Simulation summary

alpha-TiNBr (space group Pmmn)
functional: HSE06 hybrid DFT
Eg^HSE06: 1.60 eV

NaCr5Se8 (space group No. 12)
functional: HSE06 hybrid DFT
Eg^HSE06: 0.53 eV

AgCoF3 (space group No. 148)
functional: HSE06 hybrid DFT
Eg^HSE06: 2.79 eV

Fe5TiS8 (space group No. 166)
functional: HSE06 hybrid DFT
Eg^HSE06: 0.42 eV

spinel CoMn2O4
functional: HSE06 hybrid DFT
Eg^HSE06: 2.66 eV

BC2N (space group No. 6)
functional: HSE06 hybrid DFT
Eg^HSE06: 1.27 eV
measured: BC2N (phase not stated): band gap 2.0 eV

MnUTiO6 (space group No. 149)
functional: HSE06 hybrid DFT
Eg^HSE06: 1.65 eV

LiNbO3-type PbNiO3
functional: HSE06 hybrid DFT
Eg^HSE06: 1.03 eV

Ba2Cu3O4Cl2 (space group No. 139)
functional: HSE06 hybrid DFT
Eg^HSE06: 2.09 eV

YbU2ON2 (space group No. 139)
functional: HSE06 hybrid DFT
Eg^HSE06: 0.00 eV

CsCr(CO3)2 (space group No. 148)
functional: HSE06 hybrid DFT
Eg^HSE06: 4.66 eV

EuSO4 (space group No. 88)
functional: HSE06 hybrid DFT
Eg^HSE06: 4.31 eV

LiReMn2H6 (space group Fm-3m)
functional: HSE06 hybrid DFT
Eg^HSE06: 3.04 eV

Fe2ReO6 (space group No. 136)
functional: HSE06 hybrid DFT
Eg^HSE06: 1.30 eV

CuMnO3 (space group No. 2)
functional: HSE06 hybrid DFT
Eg^HSE06: 2.32 eV

LaCoO3 (space group No. 2)
functional: HSE06 hybrid DFT
Eg^HSE06: 2.35 eV
measured: LaCoO3 (R-3c): band gap 0.3 eV (at an unstated temperature, by optical conductivity)

NiReO4 (space group No. 14)
functional: HSE06 hybrid DFT
Eg^HSE06: 0.00 eV

FeNbI6 (space group No. 162)
functional: HSE06 hybrid DFT
Eg^HSE06: 1.00 eV

CoMn2TaO6 (space group No. 1)
functional: HSE06 hybrid DFT
Eg^HSE06: 1.32 eV

MnPtF6 (space group No. 148)
functional: HSE06 hybrid DFT
Eg^HSE06: 3.06 eV

RbRuBrF5 (space group No. 11)
functional: HSE06 hybrid DFT
Eg^HSE06: 1.16 eV

CuC2O4·2H2O (space group C2/m)
functional: HSE06 hybrid DFT
Eg^HSE06: 4.20 eV

Na3Co2O5 (space group No. 12)
functional: HSE06 hybrid DFT
Eg^HSE06: 2.44 eV

YNiO3 (space group Pnma)
functional: HSE06 hybrid DFT
Eg^HSE06: 0.88 eV